PW91 run on Cl3I3PbTi, freestanding sheet, ε_biax = +0.8% in plane finished: calculated energy band gap = 1.34 eV
PW91 run on Ga2Al3Sb5 (space group I-4m2), at 6 GPa finished: calculated energy band gap = 0.94 eV
HSE06 run on PbSnSeTe (space group R3m), -2.4% biaxial strain in the (0001) plane finished: calculated energy band gap = 0.00 eV
GW (G0W0 from PBE) run on LuO3Sc (space group P3m1, No. 156) (remark: doubtful) finished: calculated energy band gap = 4.39 eV
GW (G0W0 from PBEsol) run on Zn3S2Se (space group P3m1), +2.4% biaxial strain in the (11-20) plane, other dimensions held finished: calculated energy band gap = 1.96 eV
HSE06@PBE run on ordered Ga0.75Al0.25As (space group Cm, No. 8), (001) in-plane biaxial strain of +1% finished: calculated energy band gap = 1.35 eV [lab value: Ga0.75Al0.25As (alloy, F-43m): band gap = 1.81 eV (film, 300 K, direct, reflectivity)]
HSE06@PBE run on BiO4P (space group Cmcm, No. 63), (010) in-plane biaxial strain of +0.75% finished: calculated energy band gap = 5.18 eV [lab value: unstrained BiO4P (P21/c): band gap = 3.87 eV (powder, diffuse reflectance)]
PBE run on SeZn finished: calculated energy band gap = 1.15 eV [lab value: band gap = 2.8 eV (cubic)]
HSE06 run on Ge9Si (space group R3m), -3.6% biaxial strain in the (0001) plane finished: calculated energy band gap = 0.73 eV
PBE0 run on ordered Ba0.5Ca0.5TiO3 (space group I-42m, No. 121), in the unit cell of SrCaTi2O6 finished: calculated energy band gap = 4.40 eV
HSE06 run on gamma-GeTe (space group Pnma) finished: calculated energy band gap = 0.64 eV [lab value: GeTe (amorphous): optical gap = 0.52 eV (298 K, photon energy where absorption coefficient is 100 cm-1)]
r2SCAN run on ordered In0.5Ga0.5Te, freestanding sheet finished: calculated energy band gap = 1.74 eV
HSE06@PBE run on InS, freestanding sheet, uniaxial strain of -0.75% in the sheet plane, transverse to the shortest primitive vector finished: calculated energy band gap = 2.86 eV
r2SCAN0 run on Cs2Se2Te (space group Cmc21, No. 36), uniaxial strain ∥ [010]: -0.8% finished: calculated energy band gap = 2.37 eV
LDA run on ordered ZnS0.5Se0.5 (space group P4/mmm, No. 123), under 2 GPa pressure finished: calculated energy band gap = 0.00 eV
optB88-vdW run on HfNBr (space group Pmmn) finished: calculated energy band gap = 2.30 eV
r2SCAN run on CoNiSi (space group F-43m), on the lattice of PtNiSi finished: calculated energy band gap = 0.00 eV
B3LYP run on wurtzite MgO finished: calculated energy band gap = 5.59 eV [lab value: MgO (Fm-3m): band gap = 8.0 eV (probably optical gap)]
HSE06@PBE run on ZnHgBr4, sheet, +1.2% biaxial strain in its plane finished: calculated energy band gap = 3.21 eV
optB88-vdW run on AgLaO6Zr2 (space group P4/mmm, No. 123), under 8 GPa pressure finished: calculated energy band gap = 1.45 eV
PBE0@PBE run on ordered WS0.25Se1.75 (space group P3m1, No. 156) finished: calculated energy band gap = 1.80 eV
HSE06 run on rock-salt LaSb finished: calculated energy band gap = 0.00 eV [lab value: band gap = 0 eV (NaCl type, a metal, no gap)]
GW (G0W0 from PBE) run on ScInN2 (space group R-3m), at 4 GPa finished: calculated energy band gap = 2.85 eV
LDA (VWN) run on ScGaN2 (space group R-3m), on the lattice of ScInN2 finished: calculated energy band gap = 1.37 eV
HSE06@PBE run on β-AsLi3O4, (001) in-plane biaxial strain of +1% finished: calculated energy band gap = 6.00 eV
PBE run on RuSi (space group F-43m, No. 216) finished: calculated energy band gap = 0.29 eV [lab value: RuSi (P213): band gap = 0.31 eV (activated resistivity)]
LAK run on Ag2AuIr (space group Pmm2, No. 25) finished: calculated energy band gap = 0.00 eV
PBE0 run on ordered CuIn0.5Ga0.5O2 (space group C2/m, No. 12), under 7.5 GPa pressure finished: calculated energy band gap = 2.85 eV
HSEsol run on ordered CuGaS1.5Se0.5 (space group Pc, No. 7) finished: calculated energy band gap = 1.88 eV [lab value: CuGaS1.5Se0.5 (alloy, I-42d): band gap = 2.29 eV (experimental value quoted from Samanta)]
PW91 run on Hg2Se3Zn (space group C2, No. 5) finished: calculated energy band gap = 1.02 eV
HSE06@PBE run on calcite-type SrCO3 (space group R-3c), +1.5% uniaxial strain along [1-100] finished: calculated energy band gap = 6.58 eV
HSE06@PBE run on CaPbSe2 (space group P4/mmm, No. 123) finished: calculated energy band gap = 1.13 eV